Computed values

[DFT (r2SCAN)] Sr2OI2 (Ibam), -1% biaxial strain in the (100) plane: V/N = 32.1 Å³ per atom [experiment: unstrained Sr2OI2 (Ibam): volume 31.09 Å³/atom (173 K, diffraction)]